KLaTi2O6 in Amm2, +1% biaxial strain in the (001) plane, other dimensions held
functional: HSE
calculated band gap: 3.45 eV

YScO3 in P3m1
functional: HSE
calculated smallest valence-to-conduction band gap at the same k-point: 5.750 eV

wurtzite GaN in #186
functional: GGA-PBEsol
calculated band gap: 1.67 eV
expt.: band gap = 3.4 eV (bulk)

Lu₂Sc₃N₅ in #71
functional: GGA-PBE
remark: doubtful: it includes the strain energy of another functional's geometry
formation energy: -1.92 eV atom⁻¹

GeSiO₄ in #65, +1% uniaxial strain along [100]
functional: HSE06@PBE
calculated band gap: 4.58 eV

TiTaO4 in P-421m
functional: LDA
near-Fermi-level density of states (DOS, window half-width ≈ 0.4 eV): 0.541 states/eV per atom
spin polarization near E_F: 42.77 %
largest on-site spin moment: 0.647 μ_B

AuCuO in #67, at 3 GPa
functional: r²SCAN
calculated smallest valence-to-conduction band gap at the same k-point: 0.448 eV

AlSiGeNbO₈ in #119
functional: r²SCAN
density: 4.758 g/cm^3
average distance from each atom to its closest neighbor: 1.729 Å
a: 6.321 Å
lattice constant c: 6.090 Å
mean Al-site bond distance (CN = 8): 2.109 Å

rutile HfO₂
functional: GGA-PBEsol
calculated smallest valence-to-conduction band gap at the same k-point: 3.886 eV
expt.: HfO2 (monoclinic, P21/c): smallest direct gap = 5.61 eV (powder, 300 K, diffuse reflectance)

Ge₇Se₆Te in #12
functional: r²SCAN
formation energy: -0.11 eV atom⁻¹

VFe₄ZnO₈ in #44
functional: PBE+U
total magnetic moment per atom: 0.07 μB/atom

hcp Ru in P63/mmc, -1.5% biaxial strain in the (10-10) plane
functional: LDA
near-Fermi-level density of states (DOS, window half-width ≈ 0.2 eV): 0.741 states/eV per atom
average Fermi velocity: 6.942 10⁵ m/s
energy relative to the unstrained structure: 15.95 meV atom⁻¹
mean biaxial stress (tension positive): -12.50 GPa

InAlS₃ in #155
functional: GGA-PBE
compression modulus: 83 GPa

Ca4Nb2O9 in P-3m1, on the lattice of Sr4Nb2O9
functional: SCAN
calculated band gap: 3.38 eV

NbSnTe4 in P3m1
functional: LDA
near-Fermi-level density of states (DOS, window half-width ≈ 0.2 eV): 0.846 states/eV per atom

HfMoN₂ in #25
functional: GGA-PBEsol
density: 11.78 g/cm^3
average distance from each atom to its closest neighbor: 2.197 Å
a: 2.851 Å
b-axis lattice constant: 2.942 Å
lattice constant c: 5.084 Å
mean Hf-site bond distance (CN = 6): 2.234 Å

BaSrHfRuO₆ in #216
functional: MACE-MPA-0 (machine-learned potential)
v_L (polycrystal): 6.144 km/s
speed of sound (shear waves, polycrystal): 3.325 km/s
θ_D from the mean sound velocity: 461.4 K

BaSrHgAs₂ in #156, +4.5% uniaxial strain along [1-100]
functional: r²SCAN
remark: doubtful
near-Fermi-level density of states (DOS, window half-width ≈ 0.2 eV): 0.094 states/eV per atom

HfZrO₄ in #166
functional: r²SCAN
remark: doubtful: it includes the strain energy of another functional's geometry
formation energy: -3.79 eV atom⁻¹

RbCOF₃ in #14
functional: SevenNet-l3i5 (machine-learned potential)
compression modulus: 13 GPa

MnTi₂O₄ in #44
functional: LDA
near-Fermi-level density of states (DOS, window half-width ≈ 0.4 eV): 0.512 states/eV per atom
spin polarization near E_F: 6.92 %
largest on-site spin moment: 3.620 μ_B

InGaN₂ in #115
functional: rev-vdW-DF2
isotropic shear modulus μ (Hill approximation): 69.15 GPa
VRH Young's modulus: 178.9 GPa
C11: 257.3 GPa
C12: 56.49 GPa
C13: 117.6 GPa
C33: 201.2 GPa

HgZn₅Se₂Te₄ in #156
functional: GGA-PBEsol
remark: doubtful: the gap is so narrow that the bands may be inverted
m_e*: 0.05 m_e

WSeTe, 2D sheet
functional: HSE
calculated band gap: 1.89 eV

Cu₂TlS₂ in #139
functional: PET-OMat-S (machine-learned potential)
mean atomic volume: 19.8 Å^3/atom
expt.: volume = 19.09 Å³/atom (diffraction)

L10 PtZn, -2% biaxial strain in the (001) plane
functional: GGA-PBE
mean atomic volume: 14.4 Å^3/atom
expt.: unstrained PtZn (P4/mmm): volume = 14.40 Å³/atom (diffraction)

CuFeHf2O6 in R3
functional: HSE
total magnetic moment per atom: 0.50 μB/atom

orthorhombic PtSi in #62, -2.4% biaxial strain in the (001) plane
functional: GGA-PBE
energy relative to the unstrained structure: 15.45 meV atom⁻¹
mean biaxial stress (tension positive): -6.809 GPa

NbMo₂ in #164
functional: PET-OMAD-S (machine-learned potential)
C44: 91.72 GPa
VRH Poisson's ratio: 0.349
v_L (polycrystal): 5.726 km/s
speed of sound (shear waves, polycrystal): 2.758 km/s
θ_D from the mean sound velocity: 366.6 K

HgMnSSe in #8, +4.5% biaxial strain in the (001) plane, other dimensions held
functional: GGA-PBEsol
largest on-site spin moment: 4.182 μ_B
energy relative to the unstrained structure: 32.18 meV atom⁻¹
mean biaxial stress (tension positive): 4.428 GPa

Pt₄GeSi in #187
functional: GGA-PBEsol
mean atomic volume: 14.9 Å^3/atom

InGaPAs in R3m
functional: PBE+D3(BJ)
mean atomic volume: 24.2 Å^3/atom